First-principles data

Compound  Symmetry  experiment  Method  Shear modulus [GPa]  Young's modulus [GPa]  Poisson ratio  Density [g/cm³]  Hydrostatic bulk modulus [GPa]  Universal anisotropy index
AgCa4Pd3  P4/mmm, No. 123  -  r²SCAN  25.1  65.5  0.30  5.46  55.6  0.00
Sr3InGa3  C2/m  -  r²SCAN  23.1  57.3  0.24  4.78  36.6  0.58
wittichenite-type Cu3S3Sb  -  Cu3S3Sb (skinnerite, P21/c): density = 5.1 g/cm³ (calculated from X-ray cell)  r²SCAN  17.0  45.5  0.34  5.06  43.5  1.3
Cu2In  Fd-3m, No. 227  -  r²SCAN  55.7  145  0.30  9.17  120  0.07
BaPd(IO3)4  P1  -  r²SCAN  17.7  42.0  0.19  5.15  20.9  1.0
CLa8Rh2  C2/m, No. 12  -  r²SCAN  11.5  28.8  0.26  6.47  17.3  2.5
AgMg3Sr4  P4/mmm, No. 123  -  r²SCAN  11.7  30.0  0.28  3.16  22.6  0.96
Sr4GaAs4  P42/nmc  -  r²SCAN+rVV10  23.9  61.2  0.28  4.59  46.7  0.47
B3MoZr  Cmcm, No. 63  -  r²SCAN  218  518  0.19  7.11  274  0.19
La2O3  R-3, No. 148  La2O3 (P-3m1): bulk modulus = 113 GPa (powder, high-pressure equation of state); La2O3 (hexagonal, P-3m1): density = 6.57 g/cm³ (theoretical density)  r²SCAN  45.1  116  0.29  5.73  84.8  0.47
AuSn2Zr6  P-62m, No. 189  -  r²SCAN  54.8  142  0.30  8.07  116  0.61
CaLa3In12  P4/mmm  -  r²SCAN  28.0  71.1  0.27  7.11  51.1  0.09
Zr2NbPd  P4/mmm  -  r²SCAN  42.4  115  0.36  8.20  136  0.82
GeIr2Ti  I4/mmm, No. 139  -  r²SCAN  60.9  169  0.39  14.6  255  9.6
Mn3V4W  P4/mmm, No. 123  -  r²SCAN  97.7  229  0.17  8.45  117  0.04
FeN  F-43m  FeN (P63/mmc): bulk modulus = 185 GPa (single crystal, single-crystal synchrotron XRD in a diamond anvil cell)  r²SCAN  60.9  163  0.34  5.30  168  0.47